{"formula": "WLiSbO6", "sg": "#60", "xc": "HSE06", "calculated E_g^dir [eV]": 4.37, "mass density [g/cm³]": 6.61}
{"formula": "AlPO4", "sg": "#9", "xc": "HSE06", "calculated E_g^dir [eV]": 7.44}
{"formula": "AlN9", "sg": "#166", "xc": "HSE06", "calculated E_g^dir [eV]": 4.36}
{"formula": "TaCO4", "sg": "#65", "xc": "r²SCAN+rVV10", "calculated E_g^dir [eV]": 3.77}
{"formula": "Ag2HgZnBr4", "sg": "I-42m", "xc": "HSE06", "calculated E_g^dir [eV]": 2.92, "calculated E_g (with SOC) [eV]": 1.75}
{"formula": "Cu2BaO4", "sg": "#65", "xc": "SCAN", "calculated E_g^dir [eV]": 1.39, "calculated E_g (with SOC) [eV]": 1.07}
{"formula": "Be3N2", "sg": "Pn-3m", "measured": "Be3N2 (Ia-3): band gap = 3.8 eV (film, ellipsometry)", "xc": "r2SCAN", "calculated E_g^dir [eV]": 3.05}
{"formula": "Al2AsP", "sg": "I-42d", "xc": "HSE06", "calculated E_g^dir [eV]": 2.15}
{"formula": "KNaRu2O6", "sg": "P4/mmm", "xc": "HSE06", "calculated E_g^dir [eV]": 1.48}
{"formula": "Sc3O5", "sg": "P-1", "xc": "r2SCAN", "calculated E_g^dir [eV]": 0.91}
{"formula": "Al3Cu5Cs4F24", "sg": "#12", "xc": "r²SCAN+U", "calculated E_g^dir [eV]": 1.06}
{"formula": "MnTe", "sg": "P4/nmm", "measured": "MnTe (NiAs type, P63/mmc): smallest direct gap = 1.3 eV (approximate), optical gap = 1.3 eV (approximate value)", "xc": "HSE06", "calculated E_g^dir [eV]": 2.41, "calculated E_g (with SOC) [eV]": 1.99}